Calculated properties

Cu₂Te₂S in C2/m, lattice parameters set to Ag₂Te₂S values by r²SCAN (remark: doubtful: a control may not isolate what it is meant to, or may not be quite as described) → mean distance to the nearest neighbour 2.456 Å, mean distance from the Cu site to its first shell of neighbours 2.685 Å
CoPdGe₄ in R3̄m by GGA-PBEsol → density of states within about 0.2 eV of the Fermi level 0.351 states/eV per atom
ordered TaGe₀.₇₅Sn₀.₂₅ in R3m by GGA-PBEsol (remark: without LO-TO splitting) → highest zone-center phonon frequency 257 cm⁻¹
AlVO₄ in C2/m by WC (remark: doubtful) → mean electron effective mass 2.05 electron masses
AlPOTeSe₂ in P1 by GGA-PBEsol → mean electronic relative permittivity 7.021, long-wavelength refractive index (mean over directions) 2.650
B3As2Sb in P3m1, -2.25% biaxial strain in the (10-10) plane, other dimensions held by GW (G0W0 from r2SCAN) → computed band gap 1.1 eV
Cu₃TaSe₃Te in R3m by r²SCAN → formation energy -0.5 eV per atom
infinite-layer SrCuO₂, (001) in-plane biaxial strain of +0.8% by DFT-LDA → computed band gap 0.0 eV [measured: unstrained SrCuO2 (phase not stated): optical gap = 1.8 eV]
MgTe in P4₂/mnm, pressure: 1 GPa by PET-MAD-S 1.6 (machine-learned potential) → volume 34 Å³ per atom [measured: MgTe (P63mc) at ambient pressure: volume = 32.42 Å³/atom (diffraction)]
Al2NP in Pmc21 by SCAN (remark: doubtful: it includes the strain energy of another functional's geometry) → formation energy -1.0 eV per atom
Li₃NbO₄ in Imm2 by GGA-PBEsol → formation energy -2.2 eV per atom
MoCuAl₄ in R3̄m by r²SCAN → volume 17 Å³ per atom
Sc₃Zn₂Cd in P4/mmm by SevenNet-0 (machine-learned potential) → volume 20 Å³ per atom
Li₂TlCl₃ in Immm by BEEF-vdW (remark: doubtful: the result may have an error that comes from the set-up or the analysis) → lowest optical phonon at the zone centre (negative if imaginary) 25.50 cm⁻¹
B₂CS in I4̄2d by DFT-LDA → volume 9 Å³ per atom
CsSbTe₂ in R3m by HSE → formation energy -0.6 eV per atom